Calculated properties

When InGaB2N4 (#121) (+1.6% biaxial strain in the (110) plane) is calculated with vdW-DF2, the volume is 10.1 Å³/atom.

When KCsS (P63/mmc) is calculated with DFT-PBEsol, the volume is 33.3 Å³/atom.

We ran SOGGA on Na2CdSTe (#156) and found that its volume is 25.4 Å³/atom.

We ran DFT-r2SCAN on Ba2ZnAsP (#46) and found that its volume is 29.7 Å³/atom.

We ran DFT-r2SCAN on Zn4Hg2Se4TeS (#8) and found that its volume is 25.2 Å³/atom.

When intermetallic Mn3Pb (#194) is calculated with DFT-r2SCAN, the volume is 18.2 Å³/atom.

When CuAu-type InGaAs2 (+1% uniaxial strain along [001]) is calculated with DFT-r2SCAN, the volume is 25.6 Å³/atom.

We ran DFT-PBEsol on L12 Ni3Sn (#221) (-0.8% uniaxial strain along [001]) and found that its volume is 12.4 Å³/atom. In the lab, unstrained Ni3Sn (Pm-3m) shows a volume of 13.03 Å³/atom (diffraction).

We ran DFT-PBEsol on Cs2KNb3O9 (cesium potassium niobium oxide) (#156) and found that its volume is 14.1 Å³/atom.

When Ge5Si (#156) (+1.6% uniaxial strain along [0001]) is calculated with Tersoff (force field), the volume is 22.4 Å³/atom.

When Cu2CdSnTe4 (copper cadmium tin telluride) (#121) (+1.5% uniaxial strain along [100]) is calculated with r²SCAN+rVV10, the volume is 29.8 Å³/atom.

When LuCuO2 (lutetium copper oxide) (#194) is calculated with DFT-PBEsol, the volume is 14.3 Å³/atom.

When Fr4BiAsSb4 (#42) is calculated with DFT-PBEsol, the volume is 48.0 Å³/atom.

When intermetallic CaCdCu4 (#216) is calculated with DFT-PBEsol, the volume is 15.0 Å³/atom.

When intermetallic ZnAg3 (#221) is calculated with rMS-RPBEl, the volume is 16.5 Å³/atom.

We ran BLYP on Mo2AsP (#44) and found that its volume is 16.4 Å³/atom.

When CaWO4 (I41/a) is calculated with r²SCAN+D3(BJ), the volume is 12.8 Å³/atom. Experiment gives CaWO4 (I41/a) a volume of 13.04 Å³/atom (298 K, diffraction).

We ran HSE06+D3 on LuScTe2BrCl (#25) (+1.5% biaxial strain in the (001) plane) and found that its volume is 32.7 Å³/atom.

We ran DFT-r2SCAN on intermetallic WPtAg (#129) (+2.4% biaxial strain in the (001) plane) and found that its volume is 16.4 Å³/atom.

We ran PET-OMAD-S (machine-learned potential) on intermetallic MgNbRuIr (#216) and found that its volume is 15.0 Å³/atom.

We ran DFT-r2SCAN on Zn2GeSiAs4 (#82) and found that its volume is 22.0 Å³/atom.

We ran vdW-DF3-opt2 on intermetallic ZrAgNi4 (#216) and found that its volume is 13.0 Å³/atom.

We ran DFT-PBEsol on intermetallic ScTiRu (#189) and found that its volume is 17.3 Å³/atom.

We ran DFT-PBEsol on reidite (ZrSiO4) and found that its volume is 9.8 Å³/atom. In experiments on it, the volume is 10.09 Å³/atom (diffraction).